Calculated properties

When La2NiCuGe2 (lanthanum nickel copper germanide) (P-6m2) ((0001)-plane biaxial strain: +2%) is calculated with MACE-MPA-0 (machine-learned potential), the mean atomic volume is 22.4 Å³/atom.

When In5As4Sb (R-3m) is calculated with PET-OMAD-S (machine-learned potential), the isotropic shear modulus μ (Hill approximation) is 23.28 GPa, the polycrystalline Young's modulus (Hill) is 62.03 GPa, the c11 is 94.67 GPa, the c12 is 40.03 GPa, the c13 is 51.72 GPa and the c33 is 79.80 GPa.

When K2NaLaF6 (potassium sodium lanthanum fluoride) (I4/m) is calculated with HSE06, the theoretical smallest direct gap is 8.432 eV.

When unstrained C14H4S12 (P21) is measured, the volume is 16.21 Å³/atom (210 K, diffraction). When C14H4S12 (P21) (under uniaxial strain of -1.6% in the [100] direction) is calculated with r2SCAN+D4, the mean atomic volume is 15.8 Å³/atom.

We ran r2SCAN on Sr4TeSe3 (P4/mmm) and found that its mean atomic volume is 32.7 Å³/atom.

When Hf3Ta4N7 (hafnium tantalum nitride) (C2/m) is calculated with PBEsol, the bulk modulus B_0 is 305 GPa.

We ran r2SCAN-L on L10 manganese aluminum and found that its net spin moment is 1.20 Bohr magnetons per atom.

We ran PBEsol on intermetallic IrCo2PdGa4 (R-3m) and found that its bulk modulus B_0 is 190 GPa.